Relaxed structures from a DFT study of Er on Al's site in AlP (F-43m)

They can include metastable forms and reference structures, such as a clean host or a free molecule. Learned potentials proposed many of the starting structures, and made any amorphous part.

A periodic cell (Al26ErP27, charge +2), relaxed in DD-RSH-CAM:
54
Lattice="-8.2175 0 8.2175 0 8.2175 8.2175 -8.2175 8.2175 0" pbc="T T T"
Al -8.217 10.861 2.65
Al -5.522 2.944 2.696
Al -2.883 0.314 2.879
Al -8.273 5.47 2.941
P -4.108 4.209 4.109
P -6.864 6.898 4.152
P -9.584 9.705 4.208
Al -5.336 0.317 5.339
Al -2.692 2.946 5.524
Al -10.893 5.43 5.544
Al -5.51 5.498 5.51
Al -8.23 8.255 5.522
P -6.856 4.087 6.856
P -9.572 6.859 6.864
P -4.155 6.899 6.862
P -12.224 9.709 6.854
P -6.871 9.657 6.867
P -9.51 12.582 6.924
Al -13.495 5.47 8.164
Al -8.218 5.454 8.218
Al -10.912 8.256 8.208
Al -5.524 8.256 8.227
Al -13.783 10.865 8.219
Al -2.648 10.861 8.218
Al -8.217 11.052 8.217
Er -8.211 15.564 8.222
Al -2.938 5.476 8.274
P -15.141 9.412 9.508
P -6.923 12.578 9.512
P -9.579 4.086 9.579
P -12.281 6.897 9.572
P -6.864 6.859 9.57
P -9.565 9.658 9.566
P -4.212 9.708 9.58
P -12.41 12.219 9.6
P -10.078 14.917 10.083
Al -5.542 5.432 10.893
Al -10.923 5.498 10.927
Al -13.702 8.222 10.949
Al -8.206 8.256 10.912
Al -10.973 10.927 10.975
P -6.854 9.707 12.226
P -15.054 12.217 12.24
P -9.571 6.9 12.282
P -12.325 9.551 12.327
P -12.328 14.952 12.329
P -9.598 12.217 12.413
Al -8.159 5.474 13.495
Al -10.947 8.223 13.707
Al -13.679 10.926 13.679
Al -8.219 10.86 13.789
P -14.568 14.915 14.571
P -9.507 9.407 15.149
P -12.241 12.217 15.054

A periodic cell (Al26ErP27, charge -2), relaxed in DD-RSH-CAM:
54
Lattice="-8.2175 0 8.2175 0 8.2175 8.2175 -8.2175 8.2175 0" pbc="T T T"
Er -8.185 8.159 0.032
Al -8.2 5.434 2.772
Al -10.961 8.208 2.762
Al -5.473 8.195 2.754
Al -8.214 10.977 2.761
P -4.104 4.101 4.114
P -6.847 6.846 4.115
P -9.575 9.583 4.115
Al -8.209 2.749 5.48
Al -10.933 5.465 5.502
Al -5.485 5.477 5.492
Al -8.203 8.21 5.496
Al -2.725 8.195 5.484
Al -10.939 10.933 5.494
Al -8.222 13.652 5.459
P -6.833 4.114 6.845
P -6.829 9.6 6.839
P -4.101 6.843 6.858
P -9.574 6.856 6.866
P -12.325 9.581 6.861
P -9.577 12.317 6.86
Al -10.947 2.748 8.222
Al -8.21 5.463 8.225
Al -10.936 8.211 8.235
Al -5.484 8.212 8.215
Al -8.209 10.932 8.225
Al -13.684 10.973 8.225
Al -10.964 13.656 8.218
Al -5.46 13.657 8.231
P -9.589 4.114 9.603
P -12.324 6.846 9.587
P -6.846 6.856 9.584
P -9.591 9.599 9.608
P -4.098 9.583 9.587
P -12.331 12.321 9.589
P -6.847 12.319 9.587
P -14.924 9.735 9.737
P -9.727 14.89 9.748
Al -5.486 5.468 10.948
Al -10.941 5.477 10.954
Al -8.216 8.211 10.954
Al -5.487 10.934 10.951
Al -10.95 10.956 10.979
P -9.577 6.843 12.331
P -12.315 9.559 12.337
P -6.847 9.585 12.332
P -15.061 12.328 12.313
P -12.318 15.064 12.334
P -9.574 12.323 12.358
Al -13.684 10.957 13.691
Al -13.68 16.426 13.685
P -14.915 14.891 14.914
P -9.691 9.704 14.956
P -12.303 12.319 15.08

A periodic cell (Al26ErP27, charge -1, net moment 1 μB), relaxed in DD-RSH-CAM:
54
Lattice="-8.2175 0 8.2175 0 8.2175 8.2175 -8.2175 8.2175 0" pbc="T T T"
Al -5.449 5.448 0
Al -2.767 0.01 2.767
Al -8.215 5.446 2.775
Al -5.47 8.216 2.752
P -4.112 4.121 4.105
P -6.855 6.86 4.107
P -9.587 9.599 4.108
Al -5.454 0.01 5.447
Al -8.217 2.755 5.475
Al -10.947 5.475 5.488
Al -5.489 5.491 5.482
Al -8.215 8.225 5.484
Al -10.953 10.96 5.481
P -6.844 4.122 6.841
P -4.11 6.856 6.849
P -12.329 9.598 6.848
P -6.843 9.604 6.841
P -9.585 12.338 6.85
P -9.585 6.861 6.852
Al -10.958 2.755 8.217
Al -5.469 2.765 8.216
Al -2.772 5.449 8.214
Al -8.217 5.48 8.218
Al -10.95 8.225 8.22
Al -5.485 8.224 8.214
Al -8.217 10.955 8.217
Er -8.189 16.336 8.246
P -9.593 4.123 9.592
P -12.329 6.859 9.579
P -6.85 6.861 9.583
P -9.592 9.604 9.592
P -4.109 9.598 9.584
P -12.338 12.323 9.584
P -6.854 12.34 9.581
P -14.943 9.731 9.713
P -9.756 14.902 9.756
Al -10.952 5.491 10.948
Al -5.486 5.477 10.948
Al -5.489 10.959 10.948
Al -8.22 2.767 10.97
Al -8.219 8.224 10.951
Al -10.959 10.96 10.967
P -9.585 6.857 12.323
P -12.322 9.578 12.33
P -6.85 9.6 12.324
P -15.067 12.325 12.311
P -9.584 12.32 12.348
P -12.325 15.071 12.327
Al -8.222 5.447 13.657
Al -10.959 8.217 13.689
Al -13.69 10.961 13.689
P -14.902 14.903 14.891
P -9.684 9.697 14.967
P -12.308 12.319 15.07
